GeSiN2O [Cm], under uniaxial strain of +1.2% in the [001] direction | PBEsol | theoretical E_g (direct) 3.481 eV
YAl2N3 [P3m1] | SCAN | theoretical E_g (direct) 3.056 eV
ordered GeS0.5Te0.5 [Cm], P = 8 GPa | PBEsol (remark: doubtful: the gap is so narrow that the bands may be crossed or inverted) | theoretical E_g (direct) 0.018 eV
SrPbBr4 [P4/nmm], P = 4 GPa | HSE06 | theoretical E_g (direct) 3.409 eV
tribarium tungstate (Ba3WO6) [R-3], under biaxial strain of +1.6% in the (0001) plane, other dimensions fixed | PBE0@PBE | theoretical E_g (direct) 5.378 eV
ordered SnS1.25Se0.75 [Cm], under uniaxial strain of +0.8% in the [100] direction | HSE06@PBE | theoretical E_g (direct) 1.187 eV; vs measured: unstrained SnS1.25Se0.75 (alloy, P-3m1): optical gap = 1.71 eV (300 K, piezoreflectance)
PbSnTe2 [P4/mmm] | TPSS | theoretical E_g (direct) 0.161 eV
Ga2AlBN4 [P3m1] | HSE06@PBE | theoretical E_g (direct) 4.404 eV
ordered PbZr0.5Ti0.5O3 [P4/mmm] | PBEsol | theoretical E_g (direct) 1.648 eV
Zn6S3SeTe2 [P3m1], (0001) biaxial strain, ε = -1.6% | LDA (remark: doubtful: the gap is so narrow that the bands may be crossed or inverted) | theoretical E_g (direct) 0.138 eV
Ca2ZrSnO6 [P4/mmm] | HSE06@PBE | theoretical E_g (direct) 4.594 eV
caesium telluride (Cs2Te) [P63/mmc] | PBE | theoretical E_g (direct) 1.861 eV; vs measured: Cs2Te (Pnma): band gap = 3.3 eV
Ni2AsBr [P-4m2] | HSE06 | theoretical E_g (direct) 1.006 eV
LaLuAl2O6 [I-42m] | HSE06 | theoretical E_g (direct) 5.371 eV
ordered In0.5Al0.5N [Pna21] | HSE06@PBE | theoretical E_g (direct) 2.584 eV; vs measured: In0.5Al0.5N (alloy, wurtzite, P63mc): optical gap = 2.56 eV (film, sputtered on sapphire, degenerate n-type 10^20-10^21 cm-3, Burstein-Moss shifted)
SnBiSbTe4, two-dimensional structure, uniaxial strain of +3% in the sheet plane, transverse to the shortest primitive vector, no Poisson relaxation | HSE06@PBE | theoretical E_g (direct) 1.045 eV
KScTi2O6 [Amm2] | HSE06+D3(BJ) | theoretical E_g (direct) 4.655 eV
cadmium selenide (CdSe) [P63/mmc] | r2SCAN | theoretical E_g (direct) 0.577 eV; vs measured: CdSe (P63mc): band gap = 1.7 eV (bulk)
SnTiSi2O8 [Pmmm] | RPBE | theoretical E_g (direct) 1.153 eV
lithium tellurite (Li2TeO3) [Cc], (100) biaxial strain, ε = -1% | PBE0@PBE | theoretical E_g (direct) 4.957 eV
Ge2NCl [Pmn21] | HSE06@PBE | theoretical E_g (direct) 1.528 eV
laurite (ruthenium disulphide) | B3LYP | theoretical E_g (direct) 2.621 eV; vs measured: smallest direct gap = 1.85 eV
zincblende silicon carbide, (001) biaxial strain, ε = +1% | PBE | theoretical E_g (direct) 4.513 eV; vs measured: unstrained SiC (cubic, F-43m): smallest direct gap = 6.0 eV (300 K)
wurtzite aluminum nitride [P63mc], (0001) biaxial strain, ε = -1.5% | PBEsol | theoretical E_g (direct) 4.371 eV; vs measured: unstrained AlN (wurtzite, P63mc): band gap = 6.02 eV (298 K)